DFT results

Q: What does r²SCAN give for I2Li4Se2Sr in P4/mmm?
A: The theoretical width of the largest electronic gap close to E_F is 2.498 eV and the theoretical E_gap (HOMO-LUMO) is 2.498 eV.

Q: What does GGA-PBEsol give for AuCu3OS in R3m?
A: The theoretical width of the largest electronic gap close to E_F is 1.077 eV and the theoretical E_gap (HOMO-LUMO) is 1.077 eV.

Q: What does r2SCAN+D3(BJ) give for P substituting for S (next to 3 Ga) in InGaS2 in P-6m2 (25% P)?
A: The theoretical width of the largest electronic gap close to E_F is 0.701 eV and the theoretical E_gap (HOMO-LUMO) is 0.000 eV.

Task: estimate the HSE result for a two-dimensional (2D) nanosheet of PbSb2Te4.
Answer: theoretical width of the largest electronic gap close to E_F 1.150 eV and theoretical E_gap (HOMO-LUMO) 1.150 eV

Task: estimate the HSE06@PBE result for a Cd_S^0 center in ordered Cd0.5Zn0.5S in P-4m2 (32-atom supercell).
Answer: theoretical width of the largest electronic gap close to E_F 1.627 eV and theoretical E_gap (HOMO-LUMO) 1.058 eV

Q: What does PBE+D3(BJ) give for P substituting for Se in W4S7Se in P3m1 (1 in 4)?
A: The theoretical width of the largest electronic gap close to E_F is 0.551 eV and the theoretical E_gap (HOMO-LUMO) is 0.000 eV.

Task: estimate the optB88-vdW result for cubic barium zirconate in Pm-3m.
Answer: theoretical width of the largest electronic gap close to E_F 3.163 eV and theoretical E_gap (HOMO-LUMO) 3.163 eV
Experimentally, it has a band gap of 5.02 eV (powder, diffuse reflectance).

Task: estimate the PBE+D3(BJ) result for a P_Se center (site 7 of 7) in ordered W0.5Mo0.5S0.25Se1.75 in Cm (substitution level 1/14).
Answer: theoretical width of the largest electronic gap close to E_F 0.451 eV and theoretical E_gap (HOMO-LUMO) 0.000 eV

Task: estimate the DFT-LDA result for ST12 germanium.
Answer: theoretical width of the largest electronic gap close to E_F 0.258 eV and theoretical E_gap (HOMO-LUMO) 0.258 eV

Task: estimate the HSE06@PBE result for a neutral As-on-Ga antisite (next to 3 As and 1 P) in CuPt-ordered Ga2PAs in R3m (28-atom cell).
Answer: theoretical width of the largest electronic gap close to E_F 0.673 eV and theoretical E_gap (HOMO-LUMO) 0.499 eV
As measured, undoped GaP0.5As0.5 (alloy, F-43m) has a band gap of 2.05 eV.

Q: What does rSCAN give for a Te_Se^0 center (site 1 of 2) in ordered ZnSe0.4Te0.6 in Cm (30-atom supercell)?
A: The theoretical width of the largest electronic gap close to E_F is 1.227 eV and the theoretical E_gap (HOMO-LUMO) is 1.227 eV.

Q: What does HSE give for Sb substituting for Ge in Ge3Si3N8 in R3 (1 in 6)?
A: The theoretical width of the largest electronic gap close to E_F is 1.691 eV, the theoretical E_gap (HOMO-LUMO) is 1.003 eV, the total spin moment m_s of the cell is 0.996 μ_B and the maximum local spin moment is 0.211 μ_B.

Q: What does r²SCAN give for a Va_Al^0 center in AlN2OTa in Cc (40-atom supercell)?
A: The theoretical width of the largest electronic gap close to E_F is 2.220 eV and the theoretical E_gap (HOMO-LUMO) is 0.000 eV.

Q: What does GGA-PBE give for O substituting for F in Sc2H3F3 in R32 (1 in 12)?
A: The theoretical width of the largest electronic gap close to E_F is 1.693 eV and the theoretical E_gap (HOMO-LUMO) is 0.687 eV.

Q: What does r²SCAN give for a Ge_Al center in wurtzite aluminum arsenide in P63mc (doped with 5.56% germanium)?
A: The theoretical width of the largest electronic gap close to E_F is 1.050 eV and the theoretical E_gap (HOMO-LUMO) is 0.000 eV.
In the lab, undoped AlAs (F-43m) shows a band gap of 2.15 eV (300 K).

Task: estimate the HSE06@PBE result for a Te_Se^0 center (site 5 of 5) in Ga6Se5Te in Cm (36-atom supercell).
Answer: theoretical width of the largest electronic gap close to E_F 1.319 eV and theoretical E_gap (HOMO-LUMO) 1.319 eV

Task: estimate the HSE06+D3(BJ)-ATM result for Cd3Cu2O8Sn3 in C2.
Answer: theoretical width of the largest electronic gap close to E_F 1.134 eV and theoretical E_gap (HOMO-LUMO) 1.134 eV

Task: estimate the HSE06@PBE result for AlIn2O6Y in R3.
Answer: theoretical width of the largest electronic gap close to E_F 4.180 eV and theoretical E_gap (HOMO-LUMO) 4.180 eV

Task: estimate the r2SCANh+D4 result for Al9Ga3NO17 in P1 (remark: doubtful).
Answer: theoretical width of the largest electronic gap close to E_F 3.091 eV

Task: estimate the HSE result for BeCdHgSe3 in P3m1.
Answer: theoretical width of the largest electronic gap close to E_F 1.162 eV and theoretical E_gap (HOMO-LUMO) 1.162 eV

Q: What does GGA-PBEsol give for a neutral F vacancy (4-fold site) in NaMgF3 in Pnma (40-atom cell)?
A: The theoretical width of the largest electronic gap close to E_F is 5.217 eV and the theoretical E_gap (HOMO-LUMO) is 0.678 eV.

Task: estimate the GGA-PBE result for a S_N center (next to 6 Sc) in GaN7Sc5Y in Cm (doped with 14.3% sulfur).
Answer: theoretical width of the largest electronic gap close to E_F 0.474 eV and theoretical E_gap (HOMO-LUMO) 0.000 eV

Task: estimate the PBE+D3(BJ) result for ordered W0.5Mo0.5S1.75Se0.25 in P3m1.
Answer: theoretical width of the largest electronic gap close to E_F 0.667 eV and theoretical E_gap (HOMO-LUMO) 0.667 eV

Task: estimate the HSE06@PBE result for a F_i^0 center in ClFPb in Pmmn (biaxial ε_∥ = -2% on (100), 24 atoms/cell).
Answer: theoretical width of the largest electronic gap close to E_F 3.057 eV, theoretical E_gap (HOMO-LUMO) 0.764 eV, total spin moment m_s of the cell 1 μ_B and maximum local spin moment 0.260 μ_B
In the lab, undoped ClFPb (P4/nmm) shows an optical gap of 4.59 eV (single crystal, transmission edge).

Task: estimate the GGA-PBE result for a neutral H vacancy in NaH6Al3Se2O14 in R-3m (26-atom cell).
Answer: theoretical width of the largest electronic gap close to E_F 2.727 eV and theoretical E_gap (HOMO-LUMO) 0.637 eV

Q: What does r²SCAN give for SnSi6C7 in R3m?
A: The theoretical width of the largest electronic gap close to E_F is 0.965 eV and the theoretical E_gap (HOMO-LUMO) is 0.965 eV.

Q: What does HSE06@PBE give for a Hf_Zr center in scheelite-type zirconium silicate (substitution level 1/4)?
A: The theoretical width of the largest electronic gap close to E_F is 6.477 eV and the theoretical E_gap (HOMO-LUMO) is 6.477 eV.
When undoped ZrSiO4 (I41/amd) is measured, the band gap is 7.1 eV (estimate from synchrotron-excited luminescence spectra).

Task: estimate the HSE06@PBE result for a Ba_Rb center (site 1 of 2) in CaCl6Rb2Sn in R3 (substitution level 1/6).
Answer: theoretical width of the largest electronic gap close to E_F 2.680 eV, theoretical E_gap (HOMO-LUMO) 1.742 eV, total spin moment m_s of the cell 1 μ_B and maximum local spin moment 0.242 μ_B

Q: What does GGA-PBE give for a Va_Si^0 center (site 3 of 4) in ordered Ge0.2Si0.8C in R3m (40-atom supercell)?
A: The theoretical width of the largest electronic gap close to E_F is 0.654 eV and the theoretical E_gap (HOMO-LUMO) is 0.308 eV.

Task: estimate the HSEsol result for a P_O center in cadmium indate in I41/amd (substitution level 1/16).
Answer: theoretical width of the largest electronic gap close to E_F 0.354 eV and theoretical E_gap (HOMO-LUMO) 0.000 eV

Q: What does revTPSS give for a Ga_Si center (site 2 of 2) in ordered Ge0.5Si2.5N4 in I-4 (substitution level 1/10)?
A: The theoretical width of the largest electronic gap close to E_F is 3.205 eV and the theoretical E_gap (HOMO-LUMO) is 0.000 eV.

Q: What does HSE06@PBE give for ordered Ge0.5Si0.5O2 in Cmmm (+1% (001) epitaxial strain, {001} in tetragonal indexing)?
A: The theoretical width of the largest electronic gap close to E_F is 4.757 eV and the theoretical E_gap (HOMO-LUMO) is 4.757 eV.